First-principles data

ZrSi3C4 (space group Amm2) by PBEsol on HSE06 bands + spin-orbit coupling => 300 K electron mobility averaged over x, y and z 540.4 cm2/V·s, directionally averaged hole mobility at 300 K 31.39 cm2/V·s
trigonal SrMg2N2 (space group P-3m1), uniaxial [1-100] strain of -1.5% by PBEsol on HSE06 bands + spin-orbit coupling => 300 K electron mobility averaged over x, y and z 178.3 cm2/V·s, electron mobility parallel to the applied stress at 300 K 157.7 cm2/V·s, mean transverse electron mobility (⊥ to the loading axis, 300 K) 188.5 cm2/V·s
rhombohedral BaAsH (space group R3m) by PBEsol on HSE06 bands + spin-orbit coupling => 300 K electron mobility averaged over x, y and z 44.73 cm2/V·s, basal-plane electron mobility at 300 K 41.61 cm2/V·s, 300 K electron mobility along the crystallographic c-axis 50.98 cm2/V·s, directionally averaged hole mobility at 300 K 86.17 cm2/V·s, in-plane (ab) hole mobility at 300 K 94.19 cm2/V·s, hole mobility parallel to c at T = 300 K 70.14 cm2/V·s
rhombohedral ordered Sc0.5In0.25Al0.25N (space group R3m) by PBEsol on HSE06 bands + spin-orbit coupling => 300 K electron mobility averaged over x, y and z 236.7 cm2/V·s, basal-plane electron mobility at 300 K 266.2 cm2/V·s, 300 K electron mobility along the crystallographic c-axis 177.7 cm2/V·s, electron mobility (strain-plane average, 300 K) 266.2 cm2/V·s, electron mobility μ⊥ (perpendicular to the strained plane, T = 300 K) 177.7 cm2/V·s, directionally averaged hole mobility at 300 K 114.7 cm2/V·s
orthorhombic ScGaAlN3 (space group Imm2) by PBEsol on HSE06 bands + spin-orbit coupling => 300 K electron mobility averaged over x, y and z 145.1 cm2/V·s, electron mobility (strain-plane average, 300 K) 109.0 cm2/V·s, electron mobility μ⊥ (perpendicular to the strained plane, T = 300 K) 217.3 cm2/V·s, directionally averaged hole mobility at 300 K 104.6 cm2/V·s, ⟨μh⟩ in the strained plane (300 K) 122.6 cm2/V·s, hole mobility μ⊥ at 300 K (perpendicular to the strain plane) 68.73 cm2/V·s
KHf2N3 (space group P-3m1) by PBEsol on HSE06 bands + spin-orbit coupling => 300 K electron mobility averaged over x, y and z 85.19 cm2/V·s, basal-plane electron mobility at 300 K 88.10 cm2/V·s, 300 K electron mobility along the crystallographic c-axis 79.36 cm2/V·s, directionally averaged hole mobility at 300 K 72.20 cm2/V·s, in-plane (ab) hole mobility at 300 K 106.9 cm2/V·s, hole mobility parallel to c at T = 300 K 2.886 cm2/V·s
ScGaAl2N4 (space group Pm), -1.5% biaxial strain in the (100) plane by PBEsol on HSE06 bands + spin-orbit coupling => 300 K electron mobility averaged over x, y and z 593.4 cm2/V·s, electron mobility (strain-plane average, 300 K) 715.0 cm2/V·s, electron mobility μ⊥ (perpendicular to the strained plane, T = 300 K) 350.2 cm2/V·s
MgZnO2 (space group R3m), +1.2% biaxial strain in the (10-10) plane by PBEsol on HSE06 bands + spin-orbit coupling => 300 K electron mobility averaged over x, y and z 237.5 cm2/V·s, electron mobility (strain-plane average, 300 K) 242.6 cm2/V·s, electron mobility μ⊥ (perpendicular to the strained plane, T = 300 K) 227.3 cm2/V·s
NbRuAs (space group F-43m) by PBEsol on HSE06 bands + spin-orbit coupling => 300 K electron mobility averaged over x, y and z 544.2 cm2/V·s, directionally averaged hole mobility at 300 K 140.5 cm2/V·s
CdAlPS (space group R3m) by PBEsol on HSE06 bands + spin-orbit coupling => 300 K electron mobility averaged over x, y and z 586.0 cm2/V·s, basal-plane electron mobility at 300 K 516.7 cm2/V·s, 300 K electron mobility along the crystallographic c-axis 724.5 cm2/V·s, directionally averaged hole mobility at 300 K 60.76 cm2/V·s, in-plane (ab) hole mobility at 300 K 75.71 cm2/V·s, hole mobility parallel to c at T = 300 K 30.86 cm2/V·s
rhombohedral ordered Cd0.5Zn0.5Se0.5Te0.5 (space group R3m), +1.6% (10-10) biaxial strain by PBEsol on HSE06 bands + spin-orbit coupling => 300 K electron mobility averaged over x, y and z 842.5 cm2/V·s, electron mobility (strain-plane average, 300 K) 846.8 cm2/V·s, electron mobility μ⊥ (perpendicular to the strained plane, T = 300 K) 833.7 cm2/V·s, directionally averaged hole mobility at 300 K 133.4 cm2/V·s, ⟨μh⟩ in the strained plane (300 K) 88.74 cm2/V·s, hole mobility μ⊥ at 300 K (perpendicular to the strain plane) 222.8 cm2/V·s
rhombohedral ordered In0.5Al0.5N (space group R-3m), at p = 10 GPa by PBEsol on HSE06 bands + spin-orbit coupling => 300 K electron mobility averaged over x, y and z 639.5 cm2/V·s, basal-plane electron mobility at 300 K 597.6 cm2/V·s, 300 K electron mobility along the crystallographic c-axis 723.2 cm2/V·s, directionally averaged hole mobility at 300 K 87.31 cm2/V·s, in-plane (ab) hole mobility at 300 K 62.16 cm2/V·s, hole mobility parallel to c at T = 300 K 137.6 cm2/V·s
GaAl2N3 (space group I4/mmm), +1.6% biaxial strain in the (001) plane by PBEsol on HSE06 bands + spin-orbit coupling => 300 K electron mobility averaged over x, y and z 508.2 cm2/V·s, electron mobility (strain-plane average, 300 K) 596.0 cm2/V·s, electron mobility μ⊥ (perpendicular to the strained plane, T = 300 K) 332.6 cm2/V·s, directionally averaged hole mobility at 300 K 129.6 cm2/V·s, ⟨μh⟩ in the strained plane (300 K) 116.9 cm2/V·s, hole mobility μ⊥ at 300 K (perpendicular to the strain plane) 155.1 cm2/V·s
2H-SnS2 (space group P-3m1), +1.5% shear deformation between [11-20] and [1-100] by PBEsol on HSE06 bands + spin-orbit coupling => 300 K electron mobility averaged over x, y and z 68.39 cm2/V·s [measured: SnS2 (P-3m1): electron mobility 46 cm²/(V s) (single crystal, 298 K, n-type, vapor transport, annealed 500 C in sulfur)]
KGeSb (space group R3m) by PBEsol on HSE06 bands + spin-orbit coupling => 300 K electron mobility averaged over x, y and z 829.9 cm2/V·s, basal-plane electron mobility at 300 K 1048 cm2/V·s, 300 K electron mobility along the crystallographic c-axis 394.4 cm2/V·s, directionally averaged hole mobility at 300 K 235.8 cm2/V·s, in-plane (ab) hole mobility at 300 K 114.3 cm2/V·s, hole mobility parallel to c at T = 300 K 478.9 cm2/V·s
orthorhombic GaBNAs (space group Amm2) by PBEsol on HSE06 bands + spin-orbit coupling => 300 K electron mobility averaged over x, y and z 78.36 cm2/V·s, directionally averaged hole mobility at 300 K 111.0 cm2/V·s
tetragonal ordered Ga0.5Al0.5N (space group P-4m2) by PBEsol on HSE06 bands + spin-orbit coupling => 300 K electron mobility averaged over x, y and z 1107 cm2/V·s, basal-plane electron mobility at 300 K 1107 cm2/V·s, 300 K electron mobility along the crystallographic c-axis 1107 cm2/V·s, electron mobility (strain-plane average, 300 K) 1107 cm2/V·s, electron mobility μ⊥ (perpendicular to the strained plane, T = 300 K) 1107 cm2/V·s [measured: Ga0.5Al0.5N (alloy, P63mc): electron mobility 74 cm²/(V s) (film, 4.4e+18 carriers per cm³, n-type, Si-In co-doped), electron mobility 33.6 cm²/(V s) (film, doped, 1.4e+18 carriers per cm³, 295 K, Hall mobility, van der Pauw Hall effect)]
Sc3InN4 (space group I4/mmm), -2% uniaxial strain along [001] by PBEsol on HSE06 bands + spin-orbit coupling => 300 K electron mobility averaged over x, y and z 379.2 cm2/V·s, electron mobility parallel to the applied stress at 300 K 86.34 cm2/V·s, mean transverse electron mobility (⊥ to the loading axis, 300 K) 525.7 cm2/V·s, directionally averaged hole mobility at 300 K 151.0 cm2/V·s, hole mobility along the stress direction at 300 K 4.151 cm2/V·s, mean hole mobility transverse to the applied stress at 300 K 224.4 cm2/V·s
rhombohedral ordered Ba0.5Ca0.5Te (space group R3m) by PBEsol on HSE06 bands + spin-orbit coupling => 300 K electron mobility averaged over x, y and z 39.76 cm2/V·s, basal-plane electron mobility at 300 K 42.74 cm2/V·s, 300 K electron mobility along the crystallographic c-axis 33.79 cm2/V·s, directionally averaged hole mobility at 300 K 51.46 cm2/V·s, in-plane (ab) hole mobility at 300 K 32.98 cm2/V·s, hole mobility parallel to c at T = 300 K 88.41 cm2/V·s
trigonal In2AlSb3 (space group P3m1) by PBEsol on HSE06 bands + spin-orbit coupling => 300 K electron mobility averaged over x, y and z 15970 cm2/V·s, basal-plane electron mobility at 300 K 16050 cm2/V·s, 300 K electron mobility along the crystallographic c-axis 15800 cm2/V·s, directionally averaged hole mobility at 300 K 902.0 cm2/V·s, in-plane (ab) hole mobility at 300 K 1189 cm2/V·s, hole mobility parallel to c at T = 300 K 327.6 cm2/V·s
wurtzite InP (space group P6_3mc), -1.5% (10-10) biaxial strain by PBEsol on HSE06 bands + spin-orbit coupling => 300 K electron mobility averaged over x, y and z 3411 cm2/V·s, electron mobility (strain-plane average, 300 K) 3445 cm2/V·s, electron mobility μ⊥ (perpendicular to the strained plane, T = 300 K) 3342 cm2/V·s, directionally averaged hole mobility at 300 K 237.6 cm2/V·s, ⟨μh⟩ in the strained plane (300 K) 300.5 cm2/V·s, hole mobility μ⊥ at 300 K (perpendicular to the strain plane) 111.7 cm2/V·s [measured: unstrained InP (F-43m): electron mobility 4600 cm²/(V s) (295 K); unstrained InP (phase not stated): hole mobility 150 cm²/(V s) (300 K, pure material)]
3R-MoTe2 (space group R3m) by PBEsol on HSE06 bands + spin-orbit coupling (remark: doubtful) => 300 K electron mobility averaged over x, y and z 89.24 cm2/V·s, basal-plane electron mobility at 300 K 83.41 cm2/V·s, 300 K electron mobility along the crystallographic c-axis 100.9 cm2/V·s, electron mobility (strain-plane average, 300 K) 83.41 cm2/V·s, electron mobility μ⊥ (perpendicular to the strained plane, T = 300 K) 100.9 cm2/V·s, hole mobility parallel to c at T = 300 K 23.22 cm2/V·s
In2AlP2As (space group I-4m2) by PBEsol on HSE06 bands + spin-orbit coupling => 300 K electron mobility averaged over x, y and z 2559 cm2/V·s, basal-plane electron mobility at 300 K 2768 cm2/V·s, 300 K electron mobility along the crystallographic c-axis 2141 cm2/V·s, directionally averaged hole mobility at 300 K 311.3 cm2/V·s, in-plane (ab) hole mobility at 300 K 351.3 cm2/V·s, hole mobility parallel to c at T = 300 K 231.3 cm2/V·s
rhombohedral ordered CaS0.5Se0.5 (space group R-3m), uniaxial [0001] strain of -0.75% by PBEsol on HSE06 bands + spin-orbit coupling => 300 K electron mobility averaged over x, y and z 71.56 cm2/V·s, electron mobility parallel to the applied stress at 300 K 71.67 cm2/V·s, mean transverse electron mobility (⊥ to the loading axis, 300 K) 71.51 cm2/V·s, directionally averaged hole mobility at 300 K 36.35 cm2/V·s, hole mobility along the stress direction at 300 K 25.86 cm2/V·s, mean hole mobility transverse to the applied stress at 300 K 41.59 cm2/V·s